{"formula": "monoclinic Br4 Nb1 O1 Tl1", "sg": "C2", "case": "+3.6% shear strain between [010] and [100]", "xc": "r²SCAN+rVV10", "minimum optical phonon frequency ω_min at the Γ point (imaginary modes negative) [1/cm]": 30.08}
{"formula": "cubic HfO2", "sg": "Fm-3m", "xc": "HSE06 hybrid DFT", "theoretical E_g [eV]": 5.39, "experiment": "HfO2 (phase not stated): band gap 5.6 eV (approximate, gate dielectric)"}
{"formula": "cubic RuTe2", "xc": "DFT-LDA", "ν (Hill average)": 0.252, "speed of sound (longitudinal, polycrystalline) [km/s]": 5.191, "S-wave velocity of the polycrystalline material [km/s]": 2.989, "Debye temperature derived from elastic moduli [K]": 356.3}
{"formula": "trigonal La1 Lu1 O6 Y2", "sg": "P3m1", "case": "-0.5% biaxial strain in the (0001) plane", "xc": "DFT (PBEsol)", "theoretical lowest direct bandgap [eV]": 4.112}
{"formula": "Sr2Sn4Sb3As", "sg": "Cm", "xc": "DFT (PBEsol)", "average volume per atom [Å^3/atom]": 30.4}
{"formula": "hexagonal Ge1 Sc2 Te1", "sg": "P63/mmc", "case": "+2.4% uniaxial strain along [11-20]", "xc": "DFT (PBEsol)", "density of states within about 0.2 eV of the Fermi energy [states/eV per atom]": 0.225, "E(ε) − E(0) [meV per atom]": 3.512, "longitudinal stress in uniaxial tension (+) or compression (−) [GPa]": 2.101}
{"formula": "orthorhombic Se2 Ti1", "sg": "Pbcn", "case": "-1.6% biaxial strain in the (001) plane", "xc": "GFN1-xTB (tight binding)", "remark": "doubtful: it relaxed to a cell whose proportions differ from the given one's by over 8%", "average volume per atom [Å^3/atom]": 19.5, "experiment": "unstrained Se2 Ti1 (P-3m1): volume 21.80 Å³/atom (diffraction)"}
{"formula": "rhombohedral Al5 As3 N2", "sg": "R3m", "case": "on the lattice of Al5N2P3", "xc": "r2SCAN meta-GGA", "mean nearest-neighbour distance [Å]": 2.081, "mean As-site bond distance (CN = 4) [Å]": 2.310}
{"formula": "rhombohedral O2 Pb1 V1", "sg": "R-3m", "xc": "HISS", "net spin moment [Bohr magnetons per atom]": 0.49}
{"formula": "monoclinic ordered Cs0.5Na0.5GeH3", "sg": "Pm", "xc": "PET-OMat-S (machine-learned potential)", "formation enthalpy [eV per atom]": -0.11}
{"formula": "CTiV", "sg": "P-3m1", "case": "2 + 2 superlattice", "xc": "GFN1-xTB (tight binding)", "elastic stiffness c44 [GPa]": 62.99, "ν (Hill average)": 0.292, "speed of sound (longitudinal, polycrystalline) [km/s]": 7.060, "S-wave velocity of the polycrystalline material [km/s]": 3.823, "Debye temperature derived from elastic moduli [K]": 562.3}
{"formula": "orthorhombic Mn2 Ni3 Rh1 Sc2", "sg": "Fmmm", "xc": "DFT (PBEsol)", "ΔH_mix relative to ScMnRh2 (P4/mmm) and ScMnNi2 (P4/mmm) [meV per atom]": -2.407, "ν (Hill average)": 0.315, "speed of sound (longitudinal, polycrystalline) [km/s]": 5.667, "S-wave velocity of the polycrystalline material [km/s]": 2.948, "Debye temperature derived from elastic moduli [K]": 410.9}